First-principles data

Compound, Space group, System, experiment, Functional, Remark, Result
wurtzite BP, P63mc, +0.8% uniaxial strain along [11-20], unstrained BP (F-43m): volume = 11.77 Å³/atom (diffraction), DFT (PBEsol), -, volume 12 Å³/atom
Ga2 Ru1, Fddd, at 4.5 GPa, -, HSE06 hybrid DFT, -, volume 14 Å³/atom
Ir2 Nb1 Ru1, P4/mmm, -, -, TM, -, density of states within about 0.2 eV of the Fermi level 0.655 states/eV per atom; mean Fermi velocity 5.163 10⁵ m/s
Hf2 Nb1 Se2 Te4, P3m1, -, -, HSE06+D3(BJ), -, bulk modulus 43 GPa
Co1 Ir3 S4 Sb4, R3, -, -, SevenNet-0 (machine-learned potential), without LO-TO splitting, highest zone-center phonon 280 cm-1
Al2 Ga3 In1 N6, C222, -, -, DFT (PBEsol), -, lowest optical phonon at the zone centre (negative if imaginary) 144.6 cm⁻¹; mean electronic relative permittivity 5.801; mean lattice thermal conductivity at 300 K 62.85 W/(m K); mean lattice thermal conductivity at 300 K with a single isotope of each element 64.92 W/(m K); long-wavelength refractive index (mean over directions) 2.409
TiVMoRu, F-43m, -, -, DFT (PBEsol), -, resistivity at 300 K 13 μΩ cm
F6 Ge1 Sr1, Fm-3m, +2.4% biaxial strain in the (111) plane, -, r2SCAN meta-GGA, -, "energy relative to the unstrained cell 2.279 meV/atom; mean in-plane stress, positive in tension 0.832 GPa"